Calculated properties

crystal, symmetry, system, functional, remark, calculated energy band gap [eV], observed
hexagonal zirconium silicide (ZrSi₂), P6/mmm, -, HSE12s, -, 0.00, "ZrSi2 (Cmcm): band gap = 0 eV (metallic, no gap)"
hexagonal barium nickel oxide (BaNiO₃), P6₃mc, -, HSE06, -, 3.16, -
trigonal Bi₄Sb₂S₃, P3̄m1, under biaxial strain of +1.5% in the (0001) plane, TASK, -, 0.91, -
tetragonal Ba-Cu-Sn compound BaCuSn₃, I4mm, under biaxial strain of -0.5% in the (100) plane, HSE06, -, 0.00, -
LaOBr, P4/nmm, -, HSE06, doubtful: it relaxed to a cell whose proportions differ from the given one's by over 8%, 5.49, "optical gap = 5.35 eV (powder, diffuse reflectance edge)"
Sc2InN3, P-3m1, at 8 GPa, r²SCAN0, -, 3.10, -
tetragonal AgGa₂AsTe₂, I4̄m2, -, vdW-DF2, -, 0.00, -
orthorhombic barium oxide (BaO₂), Cmcm, -, PBE0-1/3, -, 5.68, -
rhombohedral LaHBrI, R3m, at p = 1.5 GPa, rVV10, -, 3.03, -
trigonal cesium lead bismuth iodide (CsPbBiI₆), P312, -, HSE06, -, 3.33, -
orthorhombic AuBiOSe, Cmme, -, WC, -, 0.00, -
ilmenite LiNbO₃, -, under biaxial strain of +1% in the (0001) plane, PBEsol, -, 3.95, unstrained LiNbO3 (R3c): band gap = 3.97 eV (optical absorption edge)
zinc-blende CdTe, F4̄3m, at p = 2 GPa, HSE06, -, 1.68, CdTe (F-43m) at ambient pressure: band gap = 1.5 eV (bulk)
B2 RuAl, Pm3̄m, under biaxial strain of +1.5% in the (110) plane, vdW-DF3-opt2, -, 0.00, "unstrained RuAl (Pm-3m): band gap = 0 eV (metallic, no gap)"
tetragonal zirconium hafnium nitride (ZrHf₃N₄), I4/mmm, -, HSE06, -, 0.00, -
monoclinic scandium aluminum oxide (ScAlO₃), P2₁/m, -, HSE06, -, 6.72, -